DFT results

When AlSc4N5 (I4/mmm, No. 139) (at 5 GPa) is calculated with DFT-PBE, the ΔV/V_0 is -2.339 %.
When Ti3Bi4O12 (C2/m, No. 12) (at 12 GPa) is calculated with GLLB-SC, the harmonic average of the effective mass of holes over crystal directions is 1.763 mₑ.
We ran WC on Ba2S3 (I41md, No. 109) (uniaxial strain ∥ [001]: +4.5%) and found that its harmonic average of the effective mass of holes over crystal directions is 1.345 mₑ, its energy relative to the unstrained structure is 8.939 meV/atom and its longitudinal stress in uniaxial tension (+) or compression (−) is 2.211 GPa.
When L12 TiPd3 (Pm-3m) (on the lattice of TiZn3) is calculated with DFT-PBEsol, the mean Fermi speed is 2.553 10⁵ m/s.
When Ga2SeS (R3m, No. 160) is calculated with SevenNet-0+D3(BJ) (machine-learned potential) (remark: without LO-TO splitting), the highest optical phonon frequency at Γ is 306 cm⁻¹. Measurements on GaSe0.5S0.5 (alloy, layered hexagonal, P63/mmc) find a highest zone-centre phonon of 340 cm⁻¹ (Raman spectroscopy).
When Zn2PF (P-6m2, No. 187) is calculated with DFT (LDA), the density of states within about 0.2 eV of the Fermi energy is 0.102 states/eV per atom.
When NbNa3O8 (I-42m, No. 121) is calculated with SevenNet-0 (machine-learned potential), the softest optical mode frequency at q = 0 (negative if unstable) is -55.50 cm⁻¹.
We ran MACE-MPA-0 (machine-learned potential) on CuSr2SbO6 (Fm-3m, No. 225) (under uniaxial strain of +2% in the [001] direction, other dimensions fixed) and found that its energy relative to the unstrained structure is 2.457 meV/atom and its longitudinal stress in uniaxial tension (+) or compression (−) is 2.861 GPa.
When BeF2 (Fm-3m) is calculated with GW (G₀W₀@PBE), the computed direct gap E_g,dir is 10.98 eV.
When Al5P2As3 (I-4m2, No. 119) is calculated with DFT-HSE06, the computed bandgap is 2.1 eV.
We ran PBE+U on CoLiKF4 (P63, No. 173) and found that its magnetic moment is 0.4 Bohr magnetons per atom.
When Al4S3Se3 (P2/m, No. 10) is calculated with MACE-MPA-0+D3(BJ) (machine-learned potential), the average volume per atom is 20 Å³/atom.
When NiRbCl3 (P63/mmc, No. 194) ((0001) biaxial strain, ε = -2.25%) is calculated with DFT-r2SCAN (remark: doubtful), the CBM effective mass is 4.63 mₑ.
When a nanosheet of SnTiSe4 is calculated with DFT-PBEsol, the lattice parameter a is 3.578 Å, the lattice parameter b is 6.522 Å, the ⟨d_NN⟩ is 2.583 Å and the thickness t measured between outermost atomic centres is 3.149 Å.
We ran RPBE on hcp In (P63/mmc) and found that its softest optical mode frequency at q = 0 (negative if unstable) is 26.66 cm⁻¹.
We ran HSE06@PBE on Ga2ZnSe4 (I-4, No. 82) (constrained to the ZnIn2Se4 lattice) and found that its computed direct gap E_g,dir is 1.759 eV. Experiment gives unstrained Ga2ZnSe4 (defect chalcopyrite, I-4) a band gap of 2.2 eV (298 K, approximate).
When LaPIn2O6 (P-3m1, No. 164) is calculated with DFT-PBEsol, the CBM effective mass is 1.41 mₑ.
We ran RPBE on AlRuLa2O6 (P4/mmm, No. 123) and found that its density of states within about 0.2 eV of the Fermi energy is 0.281 states/eV per atom.
We ran MACE-MPA-0 (machine-learned potential) on Pb5SSe4 (I4/mmm, No. 139) ((110) biaxial strain, ε = -2.25%) and found that its average volume per atom is 29 Å³/atom.
We ran DFT-PBEsol on BiTi2LaO6 (R32, No. 155) ((0001) biaxial strain, ε = +0.8%) and found that its density of states within about 0.2 eV of the Fermi energy is 0.375 states/eV per atom, its energy relative to the unstrained structure is 1.026 meV/atom and its direction-averaged in-plane stress σ_ip (positive for tension) is 2.021 GPa.
When Li2P2Te3S3 (Cm, No. 8) is calculated with DFT-PBE, the mass per unit volume is 3.138 g/cm³, the ⟨d_NN⟩ is 2.355 Å, the lattice parameter a is 10.37 Å, the lattice parameter b is 9.232 Å, the unit-cell edge length c is 7.355 Å and the lattice angle β of the conventional cell is 123.5 degrees.
When AlY2ScO6 (P-6m2, No. 187) is calculated with r²SCAN+rVV10, the bulk modulus B_0 is 177 GPa.
We ran revPBE on hcp Cu and found that its density of states within about 0.2 eV of the Fermi energy is 0.315 states/eV per atom and its mean Fermi speed is 10.32 10⁵ m/s.
We ran revPBE on Cr3Si-type AlNb3 ((001) biaxial strain, ε = -3%) and found that its computed bandgap is 0.0 eV. Experiment gives unstrained AlNb3 (Pm-3n) a band gap of 0 eV (a metal, no gap).
When 3C-SiC (F-43m) (+2.4% uniaxial strain along [001], other dimensions held) is calculated with GFN1-xTB (tight binding), the computed direct gap E_g,dir is 3.794 eV. As measured, unstrained SiC (cubic, F-43m) has a smallest direct gap of 6.0 eV (300 K).
When RuMo2Pd (P4/mmm) is calculated with DFT-r2SCAN, the density of states within about 0.4 eV of the Fermi energy is 0.950 states/eV per atom.
We ran DFT-PBEsol on Au2BaSe2 (I4/mmm, No. 139) and found that its formation energy is -0.7 eV atom⁻¹.
We ran revTPSS on B1 BaO (at 2 GPa) (remark: without LO-TO splitting) and found that its highest optical phonon frequency at Γ is 122 cm⁻¹. Measurements on BaO (Fm-3m) at ambient pressure find a highest zone-centre phonon of 146 cm⁻¹ (infrared TO mode).
We ran DFT (LDA) on CoSe (P63/mmc, No. 194) (under uniaxial strain of +1.5% in the [0001] direction, other dimensions fixed) and found that its density of states within about 0.2 eV of the Fermi energy is 0.964 states/eV per atom.
We ran DFT-PBE on YGe2SbTe5 (P3m1, No. 156) (at 4 GPa) and found that its computed direct gap E_g,dir is 0.318 eV.
When C15 Pt2Ca (Fd-3m, No. 227) (at 1.5 GPa) is calculated with DFT-PBE, the density of states within about 0.2 eV of the Fermi energy is 0.703 states/eV per atom.
When ZnMgSSe (R3m, No. 160) is calculated with DFT-PBE, the average volume per atom is 23 Å³/atom.